Calculated properties

formula	space group	case	lab value	theory	remark	result
LiIrBi$_2$O$_6$	#146	-	-	r²SCAN	-	DOS near E$_F$ (about ±0.4 eV) 0.444 states/eV per atom
VPd$_5$As	#123	substitutional Zn impurity at the Pd site (Zn$_{Pd}$) (11-fold site), 1 in 20	-	r²SCAN	-	ΔE$_{sub}$ 0.62 eV
YPt2Sn	P63/mmc	(10-10) surface, 7.8 Å film	-	r²SCAN	-	vacuum work function 3.80 eV
SrMn$_2$C$_2$(100) surface	#139	3.5 Å film	-	GGA-PBEsol	-	surface energy per unit area 2.02 J/m2
YNi$_2$Al$_3$	#191	substitutional Si impurity at the Al site (Si$_{Al}$) (site 1 of 2), 1 in 18	-	r2SCAN-L	doubtful: it includes the strain energy of another functional's geometry	ΔE$_{sub}$ 0.18 eV
ordered In$_{0.4}$Ga$_{0.4}$Al$_{0.2}$N	#8	substitutional C impurity at the N site (C$_{N}$) (next to 2 Ga and 2 In), 1 in 25	-	r2SCAN+D3(BJ)	-	cell spin magnetic moment 1 μB; largest atomic spin magnetic moment 0.389 μB
Cd7S4Se3	R3	As substituting for S (site 1 of 2), 1 in 8	-	r2SCAN+rVV10	doubtful	cell spin magnetic moment 1 μB; largest atomic spin magnetic moment 0.173 μB
BaTiO3	P21/m	(001) surface, 6.3 Å film	-	r²SCAN	-	surface energy per unit area 0.40 J/m2
NbNi$_2$Te$_2$Se	#11	-	-	HSE06+D3(BJ)	-	DOS near E$_F$ (about ±0.4 eV) 0.292 states/eV per atom
Al$_2$Ga$_4$P$_5$As	#1	-	-	GGA-PBEsol	-	average volume per atom 20.6 Å³ per atom
La$_2$WMoC$_3$(010) surface	#8	3.4 Å film	-	HSE	-	DOS near E$_F$ (about ±0.2 eV) 0.467 states/eV per atom
ordered MoSe$_{1.5}$Te$_{0.5}$	#6	isolated sheet, 2 layers	MoSe1.5Te0.5 (alloy, P63/mmc): optical gap = 1.42 eV (1 layer, photoluminescence peak)	r2SCAN+rVV10	-	calculated energy gap 0.00 eV
Ca5MnP4	Cm	(010) surface, 4.0 Å film	-	r2SCAN+rVV10	not the ground state	E$_{vac}$ − E$_{CBM}$ 2.26 eV
Cd2Zn2S3Te	R3m	-	-	r²SCAN	-	average volume per atom 24.5 Å³ per atom
ordered Cd$_{0.25}$Zn$_{0.75}$S(010) surface	#8	5.8 Å film	-	LDA	doubtful: it includes the strain energy of another functional's geometry	surface energy per unit area 0.57 J/m2
V$_2$MoTe$_6$	#12	isolated sheet, 2 layers	-	optB88-vdW	-	vacuum work function 4.82 eV
HfCrAl$_4$	#51	neutral N interstitial defect (N$_{i}$), 24-atom cell, from the pure elements	-	MACE-MPA-0 (machine-learned potential)	-	formation energy E$_f$ -1.54 eV
Ga$_2$Al$_3$BSb$_4$As$_2$	#8	-	-	MACE-MPA-0 (machine-learned potential)	-	heat of formation -0.07 eV/atom
CdRh$_2$O$_4$	#141	substitutional Pt impurity at the Rh site (Pt$_{Rh}$), 1 in 8	-	GGA-PBEsol	-	ΔE$_{sub}$ 1.56 eV
Zr$_2$Ag$_2$InSn$_3$	#69	-	-	PET-OMat-S (machine-learned potential)	-	heat of formation -0.26 eV/atom
CePdSb	P63/mmc	-	-	GGA-PBEsol	-	unit cell dimension a 4.555 angstrom; unit cell dimension c 7.778 angstrom
Ga$_2$AlB$_2$P$_5$(010) surface	#8	7.1 Å film	-	GGA-PBEsol	-	surface energy per unit area 0.96 J/m2
Mg$_2$Ir$_5$B$_2$Ge	#127	substitutional Ga impurity at the Ge site (Ga$_{Ge}$), 1 in 4	-	SCAN+rVV10	-	DOS near E$_F$ (about ±0.4 eV) 0.158 states/eV per atom
Rh$_2$CoSn(100) surface	#139	6.0 Å film	-	GGA-PBEsol	-	DOS near E$_F$ (about ±0.2 eV) 1.403 states/eV per atom; spin polarization near the Fermi level -55.82 %; largest atomic spin magnetic moment 1.834 μB
BaAl$_2$Ti$_2$O$_8$(10-11) surface	#147	12.3 Å film	-	r²SCAN	-	ionization energy 6.72 eV
ordered NbW$_{1.5}$Mo$_{0.5}$C$_3$	#25	-	-	MS1	doubtful: it includes the strain energy of another functional's geometry	heat of formation -0.05 eV/atom
rhombohedral Sb	R-3m	-	a = 4.307, c = 11.273 Å (trigonal)	r²SCAN	-	unit cell dimension a 4.340 angstrom; unit cell dimension c 11.61 angstrom
Sr$_2$Pd(101) surface	#140	7.6 Å film	-	HSE12s	doubtful: the cell's symmetry or starting geometry may have kept it from a lower structure	DOS near E$_F$ (about ±0.2 eV) 0.633 states/eV per atom
Ni$_8$Si	#139	neutral H interstitial defect (H$_{i}$), 27-atom cell, Ni-rich	-	r²SCAN	-	formation energy E$_f$ 0.08 eV
NaMoF$_6$(001) surface	#225	12.5 Å film	-	GGA-PBEsol	-	magnetic moment 0.12 μB per atom
Sb$_2$SeTe$_2$	#2	substitutional Br impurity at the Se site (Br$_{Se}$) (6-fold site), 1 in 6	-	rev-vdW-DF2	-	ΔE$_{sub}$ -0.14 eV
Ni$_2$AuSn$_4$(11-20) surface	#166	10.5 Å film	-	r²SCAN	-	DOS near E$_F$ (about ±0.2 eV) 0.474 states/eV per atom